Calculated properties

In₃PdRh₂Y₃ [P6̄2m]
functional: WC
density of electronic states g(E) within roughly 0.2 eV on either side of the Fermi level: 0.674 states/eV per atom

Ag6Cu [Immm]
functional: HSE
remark: doubtful: a reported test of magnetic order or of stability may not show what is said of it
E_form: 0.0 eV per atom

Pt2CuAl [I4/mmm], (100) surface, 6.0 Å film
functional: DFT-LDA
density of electronic states g(E) within roughly 0.2 eV on either side of the Fermi level: 0.373 states/eV per atom

TaZr₃Se₈ [R3̄m], freestanding sheet, 1 ML
functional: DFT-LDA
density of electronic states g(E) within roughly 0.2 eV on either side of the Fermi level: 0.361 states/eV per atom

Ni₂PtPdHf₄Si₄ [Pm]
functional: HISS
K_0: 171 GPa

Pd7Ag2, (10-11) film, about 11 Å thick ({311} on the underlying cubic axes)
functional: MS-B86bl
work function φ: 4.6 eV

δ′-dititanium nitride [I4₁/amd], Ti-site Na, 1 out of 20
functional: r2SCAN+D3(BJ)+SOC
density of electronic states g(E) within roughly 0.4 eV on either side of the Fermi level: 0.507 states/eV per atom

Hg₂NaRbBr₆ [R3̄], Hg-site Ag, 1 out of 8
functional: PBEsol+D3(BJ)
net spin magnetization integrated over the cell: 0.998 Bohr magnetons
maximum spin magnetic moment on a single atom: 0.273 Bohr magnetons

Cs6AlSb3 [P21/m], (010) surface, 9.7 Å film
functional: r²SCAN
valence band maximum below the vacuum level: 2.1 eV

NiFeNb₃ [Fmmm]
functional: SevenNet-l3i5 (machine-learned potential)
maximum phonon frequency at Γ (simulation cell): 348.3 1/cm

KRbCl₂F₁₂ [R3̄]
functional: GGA-PBEsol
enthalpy of mixing ΔH_mix from the R3̄ end members KClF₆ and RbClF₆: 0.515 meV per atom

ScLaGeO₅ [C2/c], La-site Ba, 1 out of 4
functional: AM05
remark: doubtful: it includes the strain energy of another functional's geometry
substitutional energy: 3.8 eV

ZnRhFeTa [F4̄3m]
functional: rMS-RPBEl
density of electronic states g(E) within roughly 0.2 eV on either side of the Fermi level: 0.129 states/eV per atom

Nb₃MgO₈ [Cm], O-site Cl (site 2 of 8), Cl doping level: 4.17%
functional: r²SCAN
remark: doubtful: the cells may differ in a second way, such as a distortion that only some of them made, so their differences needn't come from the stated change
density of electronic states g(E) within roughly 0.4 eV on either side of the Fermi level: 0.182 states/eV per atom

USeTe(110) slab [Pnma], thickness t = 7.3 Å
functional: DFT-LDA
net spin moment: 0.7 Bohr magnetons per atom

CuAgScY, film, in (110) orientation,, approx. thickness 10 Å, Lu instead of the outermost Y
functional: optB88-vdW
density of electronic states g(E) within roughly 0.2 eV on either side of the Fermi level: 0.935 states/eV per atom

RaB₂SnO₆ [R3̄], O-site P, 1 out of 18
functional: GGA-PBEsol
remark: doubtful: the cell isn't fully relaxed
net spin magnetization integrated over the cell: 1 Bohr magnetons
maximum spin magnetic moment on a single atom: 0.304 Bohr magnetons

LaBaNO [Pca2₁]
functional: HISS
calculated E_g (direct): 2.479 eV

BaGa2B2O7 [R32]
functional: r²SCAN
atomic volume: 16 Å³ per atom
observed: BaGa2B2O7 (Cmcm): volume = 12.36 Å³/atom (diffraction)

Ba2Ag3In4Ga [C222], Mg substituting for In (site 3 of 3), 1 in 12
functional: HISS
density of electronic states g(E) within roughly 0.4 eV on either side of the Fermi level: 0.443 states/eV per atom

Pt₅Cr [Cmmm]
functional: MS-PBEl
remark: doubtful: it includes the strain energy of another functional's geometry
E_form: -0.2 eV per atom

MgNi2Al [P4/mmm], (110) surface, 6.1 Å film
functional: HSE
calculated bandgap: 0.0 eV

Si₇C₅ [Pm], neutral Si monovacancy (site 7 of 7), supercell size: 24 atoms, chemical potential limit: C-rich
functional: HSE
remark: doubtful: it includes the strain energy of another functional's geometry
formation energy E_f: 1.7 eV

Mg4Pt2Ga3 [C2/m], (110) surface, 8.1 Å film
functional: HSE
calculated bandgap: 0.0 eV

CoHfSi [Pnma]
functional: GGA-PBEsol
E_form: -0.9 eV per atom

InNb₂Hf₂ [I4/mmm], In-site Al, 1 out of 5
functional: r2SCAN+rVV10+SOC
remark: doubtful: it includes the strain energy of another functional's geometry
substitutional energy: 0.0 eV

BiSn₄P₂ [C2/m]
functional: GGA-PBEsol
atomic volume: 25 Å³ per atom

ReSeTe, freestanding sheet
functional: HSE12s+SOC
calculated widest band gap in the vicinity of the Fermi level: 1.509 eV
calculated E_gap (HOMO-LUMO): 1.509 eV

Ca₆Sc₂N₂Bi₃Sb [C2]
functional: GGA-PBEsol
atomic volume: 24 Å³ per atom

VHf₂Ba₃O₉ [P3̄m1], neutral Cu at an interstitial site, 30-atom simulation cell
functional: GGA-PBEsol
remark: doubtful
density of electronic states g(E) within roughly 0.4 eV on either side of the Fermi level: 0.221 states/eV per atom

Mg4Ag3Sn [R-3m], (11-20) surface, 4.7 Å film
functional: HSEsol
remark: doubtful: it includes the strain energy of another functional's geometry
surface energy σ: 0.8 J/m²

ScPdIn2 [Cmcm], (001) surface, 14.5 Å film
functional: HSE12s
density of electronic states g(E) within roughly 0.2 eV on either side of the Fermi level: 0.356 states/eV per atom